First-principles data

r2SCAN+D3(BJ) run on 2H-WSe2 (space group P6_3/mmc) finished: mean phonon thermal conductivity κph at a temperature of 300 K = 40.27 W/mK, 300 K lattice thermal conductivity (LTC) transverse to the c axis = 58.88 W/mK, orientation-averaged phonon thermal conductivity at 300 K for isotopically pure material = 43.38 W/mK [experiment: thermal conductivity = 40 W/(m K) (in the basal plane, 295 K, time-domain thermoreflectance)]
PET-OMat-S (machine-learned potential) run on indium aluminum oxide InAlO3 (space group R3m), under an applied pressure of 12 GPa finished: mean phonon thermal conductivity κph at a temperature of 300 K = 35.87 W/mK, 300 K lattice thermal conductivity (LTC) transverse to the c axis = 37.94 W/mK, c-axis phonon thermal conductivity κph at T = 300 K = 31.72 W/mK, orientation-averaged phonon thermal conductivity at 300 K for isotopically pure material = 35.95 W/mK
PET-MAD-S 1.6 (machine-learned potential) run on InAlPSb (space group R3m) finished: mean phonon thermal conductivity κph at a temperature of 300 K = 13.43 W/mK, 300 K lattice thermal conductivity (LTC) transverse to the c axis = 14.59 W/mK, c-axis phonon thermal conductivity κph at T = 300 K = 11.10 W/mK, orientation-averaged phonon thermal conductivity at 300 K for isotopically pure material = 13.48 W/mK
PET-OMAD-S (machine-learned potential) run on AlIn2P2As (space group I-4m2), under an applied pressure of 1 GPa finished: mean phonon thermal conductivity κph at a temperature of 300 K = 16.91 W/mK, 300 K lattice thermal conductivity (LTC) transverse to the c axis = 19.54 W/mK, orientation-averaged phonon thermal conductivity at 300 K for isotopically pure material = 16.94 W/mK
PET-MAD-S 1.6 (machine-learned potential) run on ZnAl2O4 spinel (space group Fd-3m), -0.5% biaxial strain in the (001) plane finished: mean phonon thermal conductivity κph at a temperature of 300 K = 27.07 W/mK, 300 K lattice thermal conductivity (LTC) transverse to the c axis = 27.69 W/mK, c-axis phonon thermal conductivity κph at T = 300 K = 25.82 W/mK, orientation-averaged phonon thermal conductivity at 300 K for isotopically pure material = 27.90 W/mK [experiment: unstrained ZnAl2O4 (Fd-3m): thermal conductivity = 27.3 W/(m K) (ceramic, 97.0% dense, xenon flash)]
PET-OMAD-S (machine-learned potential) run on magnesium zinc oxide Mg3ZnO4 (space group P-6m2), +1% [11-20] uniaxial strain finished: mean phonon thermal conductivity κph at a temperature of 300 K = 24.97 W/mK, 300 K lattice thermal conductivity (LTC) transverse to the c axis = 20.89 W/mK, c-axis phonon thermal conductivity κph at T = 300 K = 33.14 W/mK, orientation-averaged phonon thermal conductivity at 300 K for isotopically pure material = 25.95 W/mK
PET-OMat-S (machine-learned potential) run on cubic CeO2 finished: mean phonon thermal conductivity κph at a temperature of 300 K = 11.64 W/mK, orientation-averaged phonon thermal conductivity at 300 K for isotopically pure material = 11.65 W/mK [experiment: thermal conductivity = 11.5 W/(m K) (ceramic, 310.9 K, bulk density 6.20 g/cm3)]
PET-OMat-S (machine-learned potential) run on strontium hafnium oxide SrHfO3 (space group R-3) finished: mean phonon thermal conductivity κph at a temperature of 300 K = 6.457 W/mK, 300 K lattice thermal conductivity (LTC) transverse to the c axis = 7.274 W/mK, c-axis phonon thermal conductivity κph at T = 300 K = 4.822 W/mK, orientation-averaged phonon thermal conductivity at 300 K for isotopically pure material = 6.474 W/mK [experiment: SrHfO3 (Pnma): thermal conductivity = 5.125 W/(m K) (polycrystal, 300 K); SrHfO3 (orthorhombic perovskite, Pnma): thermal conductivity = 5.2 W/(m K) (ceramic, 298 K, corrected to 100% density), thermal conductivity = 4.54 W/(m K) (ceramic, 298 K, 91% dense, laser flash)]
PET-MAD-S 1.6+D3(BJ) (machine-learned potential) run on rock-salt BaTe (space group Fm-3m), +1.5% biaxial strain in the (001) plane finished: mean phonon thermal conductivity κph at a temperature of 300 K = 7.309 W/mK, 300 K lattice thermal conductivity (LTC) transverse to the c axis = 6.635 W/mK, c-axis phonon thermal conductivity κph at T = 300 K = 8.657 W/mK, orientation-averaged phonon thermal conductivity at 300 K for isotopically pure material = 7.500 W/mK
GGA-PBEsol run on TiHfSi2O8 (space group I-4m2) finished: mean phonon thermal conductivity κph at a temperature of 300 K = 10.40 W/mK, 300 K lattice thermal conductivity (LTC) transverse to the c axis = 10.62 W/mK, c-axis phonon thermal conductivity κph at T = 300 K = 9.970 W/mK, orientation-averaged phonon thermal conductivity at 300 K for isotopically pure material = 10.45 W/mK
PET-MAD-S 1.6 (machine-learned potential) run on Al5As3Sb2 (space group Imm2), +1% equibiaxial strain in (001) finished: mean phonon thermal conductivity κph at a temperature of 300 K = 31.27 W/mK, orientation-averaged phonon thermal conductivity at 300 K for isotopically pure material = 31.73 W/mK
PET-MAD-S 1.6 (machine-learned potential) run on Si2Se3O (space group C2) finished: mean phonon thermal conductivity κph at a temperature of 300 K = 5.631 W/mK, orientation-averaged phonon thermal conductivity at 300 K for isotopically pure material = 5.811 W/mK
PET-OMAD-S (machine-learned potential) run on Al5P4Sb (space group I-4), -3% equibiaxial strain in (001) finished: mean phonon thermal conductivity κph at a temperature of 300 K = 23.59 W/mK, 300 K lattice thermal conductivity (LTC) transverse to the c axis = 23.89 W/mK, c-axis phonon thermal conductivity κph at T = 300 K = 22.98 W/mK, orientation-averaged phonon thermal conductivity at 300 K for isotopically pure material = 23.83 W/mK
PET-OMAD-S (machine-learned potential) run on CdCN2 (space group R-3m) finished: mean phonon thermal conductivity κph at a temperature of 300 K = 4.763 W/mK, 300 K lattice thermal conductivity (LTC) transverse to the c axis = 4.482 W/mK, c-axis phonon thermal conductivity κph at T = 300 K = 5.327 W/mK, orientation-averaged phonon thermal conductivity at 300 K for isotopically pure material = 4.795 W/mK
PET-MAD-S 1.6 (machine-learned potential) run on zinc telluride ZnTe (space group F-43m), -1% equibiaxial strain in (001) finished: mean phonon thermal conductivity κph at a temperature of 300 K = 30.96 W/mK, 300 K lattice thermal conductivity (LTC) transverse to the c axis = 30.80 W/mK, c-axis phonon thermal conductivity κph at T = 300 K = 31.28 W/mK, orientation-averaged phonon thermal conductivity at 300 K for isotopically pure material = 32.64 W/mK [experiment: unstrained ZnTe (F-43m): thermal conductivity = 0.18 W/(cm K), or 18 W/(m K) (300 K, lattice part); unstrained ZnTe (cubic, F-43m): thermal conductivity = 0.18 W/(cm K) (300 K)]
PET-OMat-S (machine-learned potential) run on Al3P2As (space group P3m1), at 1 GPa finished: mean phonon thermal conductivity κph at a temperature of 300 K = 47.48 W/mK, 300 K lattice thermal conductivity (LTC) transverse to the c axis = 54.42 W/mK, c-axis phonon thermal conductivity κph at T = 300 K = 33.58 W/mK, orientation-averaged phonon thermal conductivity at 300 K for isotopically pure material = 47.48 W/mK
PET-OMat-S (machine-learned potential) run on scandium gold oxide ScAuO2 (space group P6_3/mmc), +0.5% equibiaxial strain in (0001) finished: mean phonon thermal conductivity κph at a temperature of 300 K = 14.36 W/mK, 300 K lattice thermal conductivity (LTC) transverse to the c axis = 11.37 W/mK, c-axis phonon thermal conductivity κph at T = 300 K = 20.32 W/mK, orientation-averaged phonon thermal conductivity at 300 K for isotopically pure material = 14.36 W/mK
PET-OMAD-S (machine-learned potential) run on Mg2SeS (space group P3m1), 1/1 superlattice finished: mean phonon thermal conductivity κph at a temperature of 300 K = 11.42 W/mK, 300 K lattice thermal conductivity (LTC) transverse to the c axis = 12.30 W/mK, c-axis phonon thermal conductivity κph at T = 300 K = 9.656 W/mK, orientation-averaged phonon thermal conductivity at 300 K for isotopically pure material = 11.95 W/mK
GGA-PBEsol run on VY2AsO8 (space group I-4m2) finished: mean phonon thermal conductivity κph at a temperature of 300 K = 8.353 W/mK, 300 K lattice thermal conductivity (LTC) transverse to the c axis = 7.231 W/mK, c-axis phonon thermal conductivity κph at T = 300 K = 10.60 W/mK, orientation-averaged phonon thermal conductivity at 300 K for isotopically pure material = 8.359 W/mK, average high-frequency dielectric constant = 3.970, zero-frequency electronic refractive index (directional average) = 1.993
PET-OMat-S (machine-learned potential) run on gallium aluminum antimonide Ga3Al2Sb5 (space group I-4m2) finished: mean phonon thermal conductivity κph at a temperature of 300 K = 24.71 W/mK, 300 K lattice thermal conductivity (LTC) transverse to the c axis = 27.73 W/mK, orientation-averaged phonon thermal conductivity at 300 K for isotopically pure material = 25.08 W/mK
PET-MAD-S 1.6 (machine-learned potential) run on indium aluminum nitride In2AlN3 (space group P-3m1) finished: mean phonon thermal conductivity κph at a temperature of 300 K = 5.823 W/mK, 300 K lattice thermal conductivity (LTC) transverse to the c axis = 5.575 W/mK, c-axis phonon thermal conductivity κph at T = 300 K = 6.319 W/mK, orientation-averaged phonon thermal conductivity at 300 K for isotopically pure material = 5.826 W/mK
PET-OMAD-S+D3(BJ) (machine-learned potential) run on SiGeC2 (space group P-4m2) finished: mean phonon thermal conductivity κph at a temperature of 300 K = 226.3 W/mK, 300 K lattice thermal conductivity (LTC) transverse to the c axis = 244.6 W/mK, c-axis phonon thermal conductivity κph at T = 300 K = 189.8 W/mK, orientation-averaged phonon thermal conductivity at 300 K for isotopically pure material = 371.5 W/mK
PET-MAD-S 1.6 (machine-learned potential) run on MgCd3Se4 (space group R3m) finished: mean phonon thermal conductivity κph at a temperature of 300 K = 6.137 W/mK, 300 K lattice thermal conductivity (LTC) transverse to the c axis = 6.886 W/mK, orientation-averaged phonon thermal conductivity at 300 K for isotopically pure material = 6.303 W/mK
PET-OMAD-S (machine-learned potential) run on In2BP3 (space group I-4m2), -1.5% uniaxial strain along [001] finished: mean phonon thermal conductivity κph at a temperature of 300 K = 13.66 W/mK, 300 K lattice thermal conductivity (LTC) transverse to the c axis = 15.75 W/mK, orientation-averaged phonon thermal conductivity at 300 K for isotopically pure material = 13.74 W/mK